First-principles data

CdZrP2 in P3m1, trigonal; HSE06; calculated largest spacing between adjacent energy levels near the Fermi level 0.386 eV; calculated E_gap (HOMO-LUMO) 0.386 eV
Ge2RhVTe6 in R3, rhombohedral; PBE+D3(BJ); unit cell dimension a 6.872 Å; c 18.96 Å; density ρ 6.840 g/cm3; average nearest-neighbor distance 2.595 Å; average layer-to-layer distance 6.321 Å
BaCdSbF in P4/nmm, tetragonal, (100) slab, 6.8 Å film; PBEsol; conduction band minimum below the vacuum level 2.86 eV
ZrPtSi in F-43m; LDA (remark: doubtful: it includes the strain energy of another functional's geometry); formation energy from the elements -1.06 eV atom⁻¹
thortveitite-type Sc2Si2O7; PBE; calculated largest spacing between adjacent energy levels near the Fermi level 4.295 eV; calculated E_gap (HOMO-LUMO) 4.295 eV
vacancy-ordered double perovskite Cs2TeCl6 in Fm-3m, cubic, substitutional indium impurity at the tellurium site, 1 in 4; PBEsol; energy of substitution -0.82 eV
FePd in R-3m, rhombohedral; PBE; magnetic moment 1.62 Bohr magnetons per atom; vs expt.: Fe0.5Pd0.5 (alloy, Fm-3m): saturation moment per atom = 1.586 μB
ZrGa2-type TiAl2, substitutional hafnium impurity at the titanium site, 1 in 12; PET-MAD-S 1.6 (machine-learned potential); energy of substitution 0.17 eV
HfZrN2 in I41/amd, (001) surface, 9.1 Å film; PBE; work function φ 2.15 eV
Hg2SSe in P3m1, trigonal, substitutional antimony impurity at the selenium site (site 2 of 3), 1 in 9; PBE; energy of substitution 1.23 eV
Pb2AlNbO6 in P4/mmm, tetragonal, substitutional fluorine impurity at the oxygen site (next to 2 Al), 16.7% F; rSCAN (remark: doubtful: the moment doesn't fit the electron count, so bands are partly filled on this k-mesh); M_tot per cell 0.624 μB; maximum atom-resolved spin moment 0.450 μB
Cd2HgSe2S in P3m1, trigonal; r²SCAN; bulk modulus 54 GPa
FeNi6 in C2/m, monoclinic, (100) slab, 4.1 Å film; LDA; density of electronic states g(E) within roughly 0.2 eV on either side of the Fermi level 1.612 states/eV per atom; spin polarization P close to the Fermi level -79.31 %; maximum atom-resolved spin moment 2.908 μB
Hf3ZrN4 in Pm-3m, cubic; SevenNet-l3i5 (machine-learned potential); transverse acoustic velocity vT in polycrystalline form 3.160 km/s; θD^el 461.4 K
CuAuSn in I4/mmm, tetragonal, (001) slab, 6.5 Å film; WC; calculated band-gap energy 0.00 eV
TaC, (110) film, about 9 Å thick, with Nb for the outermost Ta; PBEsol; average nearest-neighbor distance 2.155 Å; thickness d from the bottommost to the topmost atom 7.875 Å; nearest-neighbour separation between a substitutional atom and the host film 2.089 Å
BiCuSeO in P4/nmm, tetragonal; PBEsol; formation energy from the elements -0.71 eV atom⁻¹
RhCo, (001) film, about 8 Å thick ({10-11} on the underlying hexagonal axes), with Ru for the outermost Co; r²SCAN (remark: doubtful); work function φ 5.03 eV
NbSe2, neutral missing selenium atom in a sheet, 36-atom cell, Nb-rich; PBE (remark: doubtful: it includes the strain energy of another functional's geometry); formation energy 0.14 eV
HfZrGe2Si2N8 in Pm, monoclinic; PBE; conduction-band effective mass 0.38 m₀
InSbSTe2 in R3m, rhombohedral, ultrathin sheet, 2 layers; PBE+D3(BJ) (remark: doubtful); conduction band minimum below the vacuum level 4.83 eV
Ag2PdH4 in I4/mmm, tetragonal; PBE; formation energy from the elements 0.18 eV atom⁻¹
LaYTa2O8 in C2; MACE-MPA-0 (machine-learned potential); shear modulus (VRH average) 61.23 GPa; Young's modulus E in the Hill approximation 160.0 GPa; Poisson's ratio (Voigt–Reuss–Hill average) 0.307; longitudinal sound velocity vl (polycrystalline) 5.434 km/s; transverse acoustic velocity vT in polycrystalline form 2.869 km/s; θD^el 402.5 K
Co4NiSi10 in P-1, triclinic, neutral antisite nickel on the cobalt sublattice (site 2 of 2), 30-atom cell, from the pure elements; PET-OMat-S (machine-learned potential); formation energy 0.09 eV
Cs2SnI6 double perovskite; PBE+D3; calculated band-gap energy 0.26 eV
LiHS in Pmc21, neutral S vacancy (site 2 of 2), 24-atom cell, from the pure elements; SevenNet-0 (machine-learned potential); formation energy 2.26 eV
BaN2 in C2/c, monoclinic, (010) slab, 4.4 Å film; r²SCAN; density of electronic states g(E) within roughly 0.2 eV on either side of the Fermi level 0.555 states/eV per atom
α-AlF3, neutral missing fluorine atom, 32-atom cell, Al-rich; PET-OMat-S (machine-learned potential); formation energy 2.15 eV
SnGe4Si7 in P1, triclinic, neutral silicon self-interstitial, 24-atom cell; r²SCAN; max. displacement of host atoms 1.610 Å
CaCl2 in Fm-3m, (111) surface, 3.8 Å film; r²SCAN; ionization potential (IP) 7.69 eV
Fe2Mn in I4/mmm, tetragonal, (001) slab, 10.6 Å film; PBEsol (remark: doubtful); work function φ 4.78 eV
E-phase TiNiSi, (001) slab, 10.4 Å film; PET-OMat-S (machine-learned potential); surface energy 2.40 J/m2